formula	symmetry	system	experiment	functional	remark	result
triclinic C10H16N2O8Pd	P1, triclinic	at 1.5 GPa	-	DFT-HSE06	-	calculated smallest direct gap 4.384 eV
orthorhombic Ga4AlInN6	Cmmm, orthorhombic	-0.8% uniaxial strain along [001]	-	GFN1-xTB (tight binding)	-	volume 11.3 Å³ per atom
Hf4SnS7Se3	P3m1	-	-	r2SCAN+D3(BJ)	-	volume 23.3 Å³ per atom
tetragonal La3AgN3	P4/mmm, tetragonal	-	-	MACE-MPA-0 (machine-learned potential)	-	formation energy -1.11 eV per atom
monoclinic Fe2Co5Ni3	C2/m, monoclinic	-	-	PBEsol+DMFT	-	largest lasting moment of a d shell in the paramagnet 1.935 μB; largest instantaneous moment of a d shell 2.432 μB
BaCa3Se4	Cmmm	-	-	DFT-HSE06	-	calculated band gap 2.87 eV
rhombohedral Mg2LuBiO6	R3, rhombohedral	-	-	DFT-HSE06	-	formation energy -2.35 eV per atom
tetragonal CoNi4	I4/mmm, tetragonal	-	-	TASK	-	magnetic moment 0.95 μB per atom
triclinic Ti4S6TeSe	P1, triclinic	-	-	HSE06+D3(BJ)	-	calculated smallest direct gap 0.773 eV
hexagonal CaMg6La	P-6m2, hexagonal	-	-	BEEF-vdW	-	volume 27.5 Å³ per atom
rhombohedral TaWMoN3	R3, rhombohedral	-	-	MACE-MPA-0 (machine-learned potential)	-	shear modulus (Hill average) 183.2 GPa; Young's modulus (Hill average) 480.9 GPa; elastic constant C11 655.4 GPa; elastic constant C12 333.3 GPa; elastic constant C13 268.3 GPa; elastic constant C33 809.7 GPa
monoclinic InNbS3	P2_1/m, monoclinic	+0.5% biaxial strain in the (100) plane	-	rev-vdW-DF2	-	volume 20.0 Å³ per atom
PbHg3Se3Te	Pmm2	-	-	DFT-r2SCAN	-	formation energy -0.26 eV per atom
Tl4MnSnF12	R-3m	-	-	DFT-r2SCAN	-	electron effective mass 4.60 electron masses
triclinic C26H10N4Se4	P-1, triclinic	-	-	r2SCAN+D3(BJ)	doubtful	electron effective mass 1.53 electron masses
hexagonal ScCo5	P6/mmm, hexagonal	-	-	DFT-r2SCAN	-	density of states within about 0.2 eV of the Fermi level 1.064 states/eV per atom; spin polarisation near the Fermi level -73.08 %; largest spin moment on one atom 1.748 μB
triclinic C18H10Cl2O2S2	P-1, triclinic	-	-	vdW-DF-cx	doubtful	electron effective mass 6.26 electron masses
orthorhombic CSi4	Imm2, orthorhombic	-	-	DFT-r2SCAN	-	transverse speed of sound in a polycrystal 5.801 km/s; elastic Debye temperature 763.1 K
orthorhombic La2Ru3Pd4	Fmmm, orthorhombic	-	-	DFT-HSE06	-	calculated band gap 0.00 eV
MoTi2SnS8	P3m1	-	-	r2SCAN-L	doubtful: it includes the strain energy of another functional's geometry	formation energy -1.00 eV per atom
C6H9N3S2	P21	+2.4% biaxial strain in the (001) plane	-	HSE06+D3(BJ)	-	calculated band gap 2.99 eV
monoclinic Cs2Mg2Zn6As3P3	C2, monoclinic	C2 order with 67% unlike pairs	-	DFT-PBEsol	-	formation energy -0.38 eV per atom
tetragonal Hf3PdNi2	P4/mmm, tetragonal	-	-	PBEsol+DMFT	-	largest lasting moment of a d shell in the paramagnet 0.089 μB; largest instantaneous moment of a d shell 1.056 μB; mass enhancement of the quasiparticles 1.122
tetragonal Pd20AgAu3	I4/mmm, tetragonal	+2.4% uniaxial strain along [110]	-	DFT-r2SCAN	-	calculated band gap 0.00 eV
B2 TiAu	-	at 7.5 GPa	-	DFT (LDA)	doubtful	magnetic moment 0.00 μB per atom
trigonal Cu2Ni	P-3m1, trigonal	-	-	DFT-PBEsol	-	formation energy 0.00 eV per atom
monoclinic CoPd4In3	P2/m, monoclinic	+0.8% biaxial strain in the (001) plane	-	DFT-r2SCAN	-	density of states within about 0.4 eV of the Fermi level 0.383 states/eV per atom; largest spin moment on one atom 1.954 μB; energy relative to the unstrained cell 1.029 meV/atom; mean in-plane stress, positive in tension 1.251 GPa
triclinic C18H16N2O4	P-1, triclinic	at 1.5 GPa	-	rVV10	doubtful	hole mass (harmonic mean over directions) 4.133 m_e
tin(IV) sulfide	-	two-dimensional structure	-	DFT-PBEsol	-	calculated band gap 1.54 eV
tetragonal Cs2NaLaF6	I4/m, tetragonal	-	-	DFT-HSE06	doubtful: it includes the strain energy of another functional's geometry	formation energy -3.42 eV per atom
tetragonal B7N2P5	I-4m2, tetragonal	-	-	PET-OMat-S (machine-learned potential)	-	elastic constant C44 166.6 GPa; Poisson's ratio (Hill average) 0.152; Vickers hardness (empirical estimate) 25.02 GPa; longitudinal speed of sound in a polycrystal 11.48 km/s; transverse speed of sound in a polycrystal 7.359 km/s; elastic Debye temperature 1116 K
NbTe2	Fmm2	-	NbTe2 (C2/m): volume = 26.20 Å³/atom (diffraction)	SCAN+rVV10	-	volume 27.0 Å³ per atom